Simulation summary

Crystal; Symmetry; Case; experimental value; Theory; Remark; Result
CsNiCl3-type CsCdBr3; -; indium dopant on a cadmium site, 1 in 6; undoped CsCdBr3 (P63/mmc): optical gap 4.1 eV (experimental value quoted from earlier work); HSE06@PBE; -; "calculated largest energy gap near the Fermi level 2.164 eV; calculated HOMO-LUMO gap 0.767 eV; total magnetic moment per cell 0.997 μ_B; highest spin moment of any atom 0.233 μ_B"
ordered Ba0.5Ca0.5Al2Ga2; Cmmm; -; -; MACE-MPA-0 (machine-learned potential); -; bulk modulus 49 GPa
PbSi2C3; P63mc; boron dopant on a carbon site (next to 1 Si), 1 in 18; -; DFT (r2SCAN); doubtful; "total magnetic moment per cell 0.235 μ_B; highest spin moment of any atom 0.035 μ_B"
BAl2As2Sb (100); Imm2; 7.8 Å film; -; HSE06@PBE; -; calculated VBM–CBM gap 1.38 eV
ordered LiTa0.5Nb0.5O3; Fm-3m; -; -; DFT (PBEsol); -; "crystal density 5.257 g cm⁻³; mean nearest-neighbor separation 2.125 Å; unit-cell edge length a 7.856 Å; mean nearest-neighbour (NN) distance of lithium for a coordination number of 12 2.777 Å"
ordered Si0.5Ge0.5; R-3m; -; -; HSE06@PBE; -; calculated smallest direct gap 0.982 eV
w-AlN; -; tin dopant on an aluminum site, 1 in 18; -; DFT (PBE); -; "total magnetic moment per cell 0.926 μ_B; highest spin moment of any atom 0.139 μ_B"
ZrTiO4; Cmmm; -; ZrTiO4 (orthorhombic, Pbcn): density 5.15 g/cm³ (theoretical density from unit cell); DFT-LDA; -; "unit-cell edge length a 6.593 Å; lattice parameter b 6.654 Å; lattice constant c 3.089 Å; crystal density 4.977 g cm⁻³; mean nearest-neighbor separation 1.970 Å; mean nearest-neighbour (NN) distance of titanium for a coordination number of 6 1.964 Å"
ordered InSe0.5S0.5; P3m1; two-dimensional structure, 2 layers; -; revPBE+D3(BJ); -; calculated smallest direct gap 1.317 eV
Al2PAs; R3m; neutral P-on-Al antisite (next to 3 As and 1 P), 28-atom cell; -; DFT-LDA; -; "calculated largest energy gap near the Fermi level 1.021 eV; calculated HOMO-LUMO gap 0.076 eV"
NbSe2; P63/mmc; two-dimensional structure, 3 layers; -; DFT-LDA; -; work function 5.27 eV
TaRuCoAl; P4mm; Ni substituting for Ru, 1 in 8; -; DFT (PBEsol); -; electronic density of states near the Fermi level (within about 0.4 eV) 0.662 states/eV per atom
InGaS3; Cm; -; InGaS3 (P61): band gap 2.73 eV (imaging spectroscopic ellipsometry); DFT (PBE); -; calculated VBM–CBM gap 0.72 eV
Ti3MoW2Se12; P-62m; -; -; GFN1-xTB (tight binding); -; volume per atom 19.1 Å³ per atom
InBNP; P3m1; (11-20) surface, 5.1 Å film; -; DFT (r2SCAN); -; calculated smallest direct gap 0.912 eV
Sn3Se2S4; P-1; two-dimensional structure, 2 layers; -; PBE+D3(BJ); doubtful; electron effective mass m* 0.36 mₑ
Ga5AlAs6; P3m1; neutral Ga vacancy (site 2 of 5), 36-atom cell, from the pure elements; -; DFT-LDA; doubtful: it includes the strain energy of another functional's geometry; E_f 3.56 eV
TiSi (010); Cmmm; 12.4 Å film; -; DFT (PBEsol); -; electronic density of states near the Fermi level (within about 0.2 eV) 0.676 states/eV per atom
AgAl; R-3m; (10-11) surface, 10.2 Å film; -; DFT (PBE); -; "mean nearest-neighbor separation 2.710 Å; film thickness t from the outermost nuclear positions 9.316 Å; shortest interatomic contact 2.673 Å"
ordered Sr0.5Ca0.5TiO3 (100); I-42m; 8.1 Å film; -; PET-OMAD-S+D3(BJ) (machine-learned potential); -; γ_surf 1.55 J m⁻²
1T-HfS2; -; -; -; HSE06@PBE; -; calculated smallest direct gap 2.814 eV
R8 Ge; -; neutral germanium interstitial, 32-atom cell, from the pure elements; -; GFN1-xTB (tight binding); -; E_f 2.18 eV
Al2GaP3; Cmc21; -; -; DFT (PBE); -; volume per atom 20.9 Å³ per atom
ordered Ba0.5Sr0.5Hf0.5Ti0.5O3; Pmmm; -; -; DFT (r2SCAN); -; electron effective mass m* 0.71 mₑ